First-principles data

With r²SCAN, we obtain for Ca4AsPF2 in Pmm2 (remark: doubtful) an average high-frequency dielectric constant of 5.647 and an orientationally averaged refractive index in the long-wavelength limit of 2.376.
With r²SCAN, we obtain for monoclinic intermetallic Ti10CdIn in C2/m (under uniaxial strain of -2% in the [100] direction) a calculated band gap of 0.00 eV.
Calculations on tetragonal intermetallic Pt5Mg in P4/mmm with LDA+SOC (remark: doubtful: it includes the strain energy of another functional's geometry) yield a formation energy of -0.25 eV per atom.
Calculations on VWB2 in Amm2 (at 10 GPa) with PET-OMat-S (machine-learned potential) (remark: without LO-TO splitting) yield a maximum zone-center phonon frequency (no LO-TO splitting) of 740 cm-1.
With vdW-DF-cx, we obtain for tetragonal zircon BiO4V ((001)-plane biaxial strain: +2.25%, cell clamped out of plane) a calculated Eg^dir of 2.930 eV.
Calculations on tetragonal Ba2Cl2FH in P-4m2 with vdW-DF2 yield a volume per atom of 24.7 Å3/atom.
With r²SCAN, we obtain for orthorhombic BaSi2 in Pnma a longest Si bond length in the first coordination shell of 2.416 angstrom.
With r²SCAN, we obtain for tetragonal Ge3Si2Sn in I-4m2 a cell length a of 4.048 angstrom, a c-axis lattice parameter of 17.25 angstrom, a ρ of 4.616 g/cc, an average nearest-neighbor distance of 2.454 angstrom, a shortest Ge–neighbor distance in the first coordination shell of 2.424 angstrom and a longest Ge bond length in the first coordination shell of 2.595 angstrom.
With r²SCAN, we obtain for trigonal barium lead tungsten oxide BaPbWO6 in P312 (under an applied pressure of 6 GPa) a calculated Eg^dir of 1.841 eV.
Calculations on monoclinic FLiO3S in C2/m ((001) in-plane biaxial strain of +0.75%) with HSE06+D3(BJ) yield a frequency of the lowest Γ-point optical mode (negative values denote imaginary frequencies) of 13.95 cm-1.
Calculations on rhombohedral Al2Ga3P2Sb3 in R3m with PET-OMat-S (machine-learned potential) (remark: without LO-TO splitting) yield a maximum zone-center phonon frequency (no LO-TO splitting) of 404 cm-1.
Calculations on monoclinic aluminum gallium telluride AlGaTe2 in Cm with r2SCAN+D3(BJ) yield a mean nearest-neighbour (NN) distance of gallium for a coordination number of 4 of 2.633 angstrom and a mean nearest-neighbour (NN) distance of aluminum for a coordination number of 4 of 2.609 angstrom.
Calculations on CaGeCl4 in C2/m with vdW-DF2 (remark: without LO-TO splitting) yield a maximum zone-center phonon frequency (no LO-TO splitting) of 246 cm-1.
Calculations on Ba2SrCdS4 in Cmmm with HSE06 yield a calculated band gap of 2.27 eV.
Calculations on tetragonal intermetallic Ti2CuSn in P4/mmm with SevenNet-l3i5 (machine-learned potential) (remark: without LO-TO splitting) yield a maximum zone-center phonon frequency (no LO-TO splitting) of 250 cm-1.
With PET-OMAD-S (machine-learned potential), we obtain for Ti2Pd in P4/nmm a formation energy of -0.34 eV per atom.
With PET-MAD-S 1.6 (machine-learned potential), we obtain for tetragonal intermetallic BaMgPt2In in I-4m2 a formation energy of -0.87 eV per atom.
With r²SCAN, we obtain for MoNi4 in I4/m a 300 K lattice-scattering resistivity in the basal plane of 38.75 μΩ-cm, a 300 K lattice-scattering resistivity along c of 26.50 μΩ-cm, a λ of 0.317 and a 300 K electron mean free path of 3.764 nm. As measured, it has a resistivity of 48 μΩ cm (298 K).
Calculations on kesterite Cu2ZnSnSe4 in I-4 (+1% biaxial strain in the (100) plane, other dimensions held) with PET-OMat-S (machine-learned potential) yield an energy relative to the unstrained structure of 1.742 meV/atom and a mean biaxial stress (tension positive) of 1.153 GPa.
Calculations on CdZnSn2O6 in R3 with BEEF-vdW yield a volume per atom of 12.9 Å3/atom.
Calculations on tetragonal Br5MoORb2 in I4mm with HSE06 yield a net magnetic moment μ of 0.11 μB/atom.
Calculations on tetragonal LuSbSe in I4/mmm with PBEsol yield a bulk elastic modulus of 77 GPa.
With optB88-vdW, we obtain for Co2AlSi in P4/mmm a volume per atom of 11.1 Å3/atom.
Calculations on tetragonal intermetallic W2IrPt in P4/mmm with PBEsol yield a polycrystalline longitudinal sound velocity of 5.321 km s⁻¹, a polycrystalline transverse sound velocity of 3.001 km s⁻¹ and an elastic Debye temperature θD of 403.9 K.
With r²SCAN, we obtain for orthorhombic B2C2Cd in Pnnm a D(E) averaged from about 0.4 eV below to about 0.4 eV above EF of 0.070 states/eV per atom.
Calculations on MgBaSi in P4/nmm with M06-SX yield a calculated band gap of 0.00 eV.
With r²SCAN, we obtain for GaAlAsSb in R3m (-3% biaxial strain in the (0001) plane) a calculated band gap of 0.00 eV.
With PBEsol+U, we obtain for orthorhombic Cs3O2PS2 in Imm2 a calculated band gap of 3.12 eV.
Calculations on tetragonal B2GaInN4 in I-42m (under an applied pressure of 1.5 GPa) with PBEsol (remark: without LO-TO splitting) yield a maximum zone-center phonon frequency (no LO-TO splitting) of 902 cm-1.
With r2SCAN-L, we obtain for Cu2SnTe3 in Imm2 a D(E) averaged from about 0.2 eV below to about 0.2 eV above EF of 0.109 states/eV per atom.
Calculations on sphalerite-type CdTe (under uniaxial strain of +0.8% in the [110] direction) with DD-RSH-CAM+SOC yield a calculated Eg^dir of 1.477 eV. Experimentally, unstrained CdTe (cubic, F-43m) has a band gap of 1.45 eV.
Calculations on trigonal beryllium lead sulfide Be2PbS3 in P-3m1 with HSE06 (remark: doubtful: it includes the strain energy of another functional's geometry) yield a formation energy of -0.41 eV per atom.